Simulation summary

Q: What does DFT-r2SCAN give for the (100) surface plane of ZnAl3 in #221?
A: The surface formation energy is 1.0 J/m2.

Task: estimate the Meep, on r2SCAN+U result for AlV3O6 in #5 (gap: own, wavelength: 193, period: 100, width: 30, height: 150).
Answer: wire-grid polarizer extinction ratio at 193 nm 24.1 dB and pass-axis transmittance of the wire grid at 193 nm 27 %

Task: estimate the DFT-r2SCAN result for CaCdGe2As4 in #82.
Answer: mass per unit volume 4.69 g/cm3, energy above the convex hull of competing phases 123 meV per atom and cohesive energy 3.12 eV atom⁻¹

Task: estimate the DFT-r2SCAN result for Ca5Al6O14 in #36.
Answer: heat of formation -3.3 eV atom⁻¹

Task: estimate the DFT-HSE06 result for ErAgW2O8 in #12.
Answer: cell volume per atom 13 Å3/atom
In experiments on ErAgW2O8 (C2/m), the volume is 12.60 Å³/atom (diffraction).

Task: estimate the DFT-r2SCAN result for Cd2MnTe3 in #44.
Answer: mass per unit volume 5.41 g/cm3, energy above the convex hull of competing phases 9 meV per atom and cohesive energy 2.60 eV atom⁻¹

Task: estimate the DFT-r2SCAN result for the (310) surface plane of Hf4WN4 in #87.
Answer: surface formation energy 1.8 J/m2

Q: What does BSE on r2SCAN give for LiAsF6·H2O in #74?
A: The X-ray linear dichroism (XLD) at the fluorine K edge is 2.96 Mb and the E_CBM − E_peak for the first F K-edge XANES peak (BSE) is 4.6 eV.